Computed values

* nickel oxide (NiO) in R-3m, ε_biax = +3% in the (11-20) plane: MS2 highest spin moment of any atom 1.571 μ_B [observed: unstrained NiO (rhombohedral, R-3m): ordered moment 2 μB (for Ni, neutron diffraction)]
* copper peroxide (CuO2) in Cmcm: PBE+D3(BJ) volume per atom 9 Å³ per atom [observed: CuO2 (Fmmm): volume 18.93 Å³/atom (diffraction)]
* Sn4S2SeTe in Pm: rev-vdW-DF2 harmonic average of the effective mass of holes over crystal directions 0.240 m₀
* SrPbTi2O6 in P4/mmm: rSCAN (remark: doubtful) harmonic average of the effective mass of holes over crystal directions 1.416 m₀
* polar orthorhombic zirconia: SevenNet-0 (machine-learned potential) total energy relative to the CaF₂-type structure -43.09 meV/atom
* SnGe2Si3N8 in C2: DFT (r2SCAN) (remark: doubtful) harmonic average of the effective mass of holes over crystal directions 1.399 m₀
* In2GeSiO7 in Cm, ε_biax = +2% in the (001) plane: DFT (LDA) computed energy gap 2.2 eV
* W4GeSi7 in Amm2: MACE-MPA-0 (machine-learned potential) volume per atom 14 Å³ per atom
* Li2TaNbO6 in R3, +3% uniaxial strain along [0001]: DFT (PBEsol) computed energy gap 3.5 eV
* magnesium tin nitride (MgSnN2) in R3m, uniaxial strain ∥ [0001]: +3%: DFT (PBE) unit-cell edge length a 3.422 Å, lattice constant c 17.48 Å, density 4.804 g/cm3, average nearest-neighbor distance ⟨dNN⟩ 2.075 Å, distance from tin to the closest atom in its first coordination shell 2.022 Å, d_max from Sn to its first coordination shell 2.168 Å
* HgZnSTe in R3m: Stillinger-Weber (force field) volume per atom 26 Å³ per atom
* Cd2HfSnO6 in C2/m: DFT (r2SCAN) harmonic average of the effective mass of holes over crystal directions 2.010 m₀
* FeSi-type osmium monosilicide: GW (G₀W₀@PBE) computed energy gap 0.9 eV [observed: band gap 0.34 eV (direct)]
* arsenic trisulfide (As2S3), two-dimensional structure: DFT (PBEsol) ionization potential 5.6 eV
* Sr2HfTiO6 in Pmm2, ε_biax = -3% in the (001) plane: DFT (r2SCAN) volume per atom 13 Å³ per atom
* InGa2BN4 in P3m1, at 4 GPa: rev-vdW-DF2 conduction-band effective mass 0.20 m₀